{"compound": "FeCo4", "space_group": "I4/m, no. 87", "method": "DFT-r2SCAN", "remark": "metallic, and in good metals electrons carry most of the heat", "PBEsol Wiedemann-Franz electronic thermal conductivity κ_el at room temperature [W m-1 K-1]": 220, "B/G": 1.84, "longitudinal sound velocity [km s⁻¹]": 6.33, "speed of sound (transverse waves) [km s⁻¹]": 3.55, "Debye sound velocity v_D [km s⁻¹]": 3.95, "Debye temperature [K]": 527, "minimum lattice contribution to the thermal conductivity [W m-1 K-1]": 1.5}
{"compound": "Sc8As4PS3", "space_group": "R-3m", "method": "DFT-r2SCAN", "remark": "metallic, and in good metals electrons carry most of the heat", "Wiedemann–Franz estimate of κ_e at room temperature [W m-1 K-1]": 43, "B/G": 1.43, "longitudinal sound velocity [km s⁻¹]": 6.64, "speed of sound (transverse waves) [km s⁻¹]": 3.99, "Debye sound velocity v_D [km s⁻¹]": 4.41, "Debye temperature [K]": 490, "minimum lattice contribution to the thermal conductivity [W m-1 K-1]": 1.1}
{"compound": "La2YO3", "space_group": "P-3m1, no. 164", "method": "DFT-r2SCAN", "remark": "metallic, and in good metals electrons carry most of the heat", "Wiedemann–Franz estimate of κ_e at room temperature [W m-1 K-1]": 15, "B/G": 1.88, "longitudinal sound velocity [km s⁻¹]": 5.66, "speed of sound (transverse waves) [km s⁻¹]": 3.16, "Debye sound velocity v_D [km s⁻¹]": 3.51, "Debye temperature [K]": 415, "minimum lattice contribution to the thermal conductivity [W m-1 K-1]": 1.1}
{"compound": "TiZn2Sn", "space_group": "P4/mmm", "method": "DFT-r2SCAN", "remark": "metallic, and in good metals electrons carry most of the heat", "Wiedemann–Franz estimate of κ_e at room temperature [W m-1 K-1]": 75, "B/G": 1.65, "longitudinal sound velocity [km s⁻¹]": 5.08, "speed of sound (transverse waves) [km s⁻¹]": 2.94, "Debye sound velocity v_D [km s⁻¹]": 3.26, "Debye temperature [K]": 381, "minimum lattice contribution to the thermal conductivity [W m-1 K-1]": 0.94}
{"compound": "RuB2-type OsB2", "method": "DFT-r2SCAN", "remark": "metallic, and in good metals electrons carry most of the heat", "Wiedemann–Franz estimate of κ_e at room temperature [W m-1 K-1]": 28, "B/G": 1.80, "longitudinal sound velocity [km s⁻¹]": 6.64, "speed of sound (transverse waves) [km s⁻¹]": 3.75, "Debye sound velocity v_D [km s⁻¹]": 4.17, "Debye temperature [K]": 593, "minimum lattice contribution to the thermal conductivity [W m-1 K-1]": 1.8, "experimental value": "Debye temperature 539 K (orthorhombic OsB2 type, calorimetric, heat capacity)"}
{"compound": "Ag2Au", "space_group": "Immm", "method": "DFT-r2SCAN", "remark": "metallic, and in good metals electrons carry most of the heat", "Wiedemann–Franz estimate of κ_e at room temperature [W m-1 K-1]": 270, "B/G": 4.00, "longitudinal sound velocity [km s⁻¹]": 3.48, "speed of sound (transverse waves) [km s⁻¹]": 1.50, "Debye sound velocity v_D [km s⁻¹]": 1.70, "Debye temperature [K]": 196, "minimum lattice contribution to the thermal conductivity [W m-1 K-1]": 0.54}
{"compound": "Ca2CuGe2", "space_group": "C2/m", "method": "DFT-r2SCAN", "remark": "metallic, and in good metals electrons carry most of the heat", "Wiedemann–Franz estimate of κ_e at room temperature [W m-1 K-1]": 24, "B/G": 1.38, "longitudinal sound velocity [km s⁻¹]": 5.16, "speed of sound (transverse waves) [km s⁻¹]": 3.13, "Debye sound velocity v_D [km s⁻¹]": 3.46, "Debye temperature [K]": 372, "minimum lattice contribution to the thermal conductivity [W m-1 K-1]": 0.83}
{"compound": "MoZn6", "space_group": "Fm-3m, no. 225", "method": "DFT-r2SCAN", "remark": "metallic, and in good metals electrons carry most of the heat", "Wiedemann–Franz estimate of κ_e at room temperature [W m-1 K-1]": 13, "B/G": 2.10, "longitudinal sound velocity [km s⁻¹]": 4.93, "speed of sound (transverse waves) [km s⁻¹]": 2.66, "Debye sound velocity v_D [km s⁻¹]": 2.97, "Debye temperature [K]": 352, "minimum lattice contribution to the thermal conductivity [W m-1 K-1]": 0.90}